| Crystal | Symmetry | System | Theory | Remark | net spin moment [μ_B/atom] | expt. |
|---|---|---|---|---|---|---|
| L12 Pd3Fe | Pm-3m, No. 221 | - | PBE | - | 1.07 | saturation moment per atom = 1.06 μB (Cu3Au type, 300 K) |
| FeCoAgPb | F-43m | at 3 GPa | PBE | - | 1.05 | - |
| FePt2Ni9 | P4/mmm | +2% uniaxial strain along [001] | PBEsol | - | 0.80 | - |
| CrPbO4 | Cmmm, No. 65 | - | PBEsol | - | 0.33 | - |
| FeCoPdNi | Pmmm, No. 47 | +3.6% [001]/[100] shear strain | PBEsol | - | 1.38 | unstrained Fe0.25Co0.25Ni0.25Pd0.25 (alloy, Fm-3m): saturation moment per atom = 1.478 μB (magnetization isotherm at 50 K) |
| Li4Mn3AlO8 | C2 | - | PBE+U | - | 0.25 | - |
| CaCu5-type YCo5 | - | uniaxial [0001] strain of -2.25% | LDA | doubtful: the smearing may have much effect on the result | 1.07 | unstrained YCo5 (P6/mmm): saturation moment per atom = 1.32 μB (0 K) |
| V2CrN3 | Immm, No. 71 | - | PBE | doubtful | 0.06 | - |